SnO with 10^17.5 thallium dopant atoms per cubic centimetre, synthesized at 300 °C with the anion share set to 1 by VASP (PBEsol with hybrid band edges) => log10 of the hole concentration in cm⁻³ 17.48, acceptor binding energy 0.0606 eV, dopant supersaturation -0.123 eV
CsPb2F5 [I4/mmm], interstitial H by r²SCAN+rVV10, against HSE06's band edges => donor level of interstitial hydrogen below the conduction-band minimum 1.60 eV, acceptor level above the VBM 3.17 eV, deepest defect transition level, from the nearer of the VBM and CBM 1.60 eV
ThNF [R-3m] by HSE => calculated minimum direct band gap 3.29 eV [measured: band gap = 3.0 eV (approximate experimental value)]
Y5In3 [P63/mcm] by GGA-PBE => ΔEf -0.43 eV/atom
Cs3S5 [P1] by r²SCAN+rVV10 => calculated minimum direct band gap 1.75 eV
KH4F5 [I41/a] by r²SCAN+rVV10 => V/N 11.9 A^3/atom
ZrAsTe (001) [Immm] by r²SCAN+rVV10 => surface energy per unit area 0.72 J m-2
Si: silicon with 3 C and 2 N added, structure cc8fe1 by our DFT code (PBEsol) => E − E_start -0.69 eV
KAuGe [P63/mmc], (10-12) surface by GGA-PBE => surface energy per unit area 0.31 J m-2
TlAl2AsS2 [P-4m2] by r²SCAN+rVV10 => ΔEf -0.82 eV/atom
Fe3AsP2 [P21/c] by r²SCAN => ΔEf -0.32 eV/atom
Ba2MgC6O6N6 [R-3] by r²SCAN => magnetic moment 0.00 μB per atom
SrZnSi (0001) [P63/mmc] by RPBE => adsorption energy of atomic hydrogen at the GGA-RPBE level -0.43 eV
WS2 doped to 10^20.7 cm⁻³ with tantalum, grown at 800 °C in 10^−4 bar of hydrogen with the anion chemical potential a fraction 1 of the way from the anion-poor to the anion-rich limit, and subsequently annealed at 675 °C by VASP (PBEsol with hybrid band edges) (remark: hydrogen from H2 or its compound with the anion, whichever gives it the lower chemical potential) => log10 of the hole concentration in cm⁻³ 20.70, dopant supersaturation 0.505 eV
Er4Cu(C2O4)2(HPO3)4(OH)·7H2O [P1] by r²SCAN => mass per unit volume 3.69 g/cm³, formation energy with respect to competing phases 131 meV per atom
SrPb(BO3)2 [R-3] by r²SCAN+rVV10 => mass per unit volume 5.48 g/cm³, formation energy with respect to competing phases 7 meV per atom, crystal binding energy relative to isolated atoms 5.86 eV/atom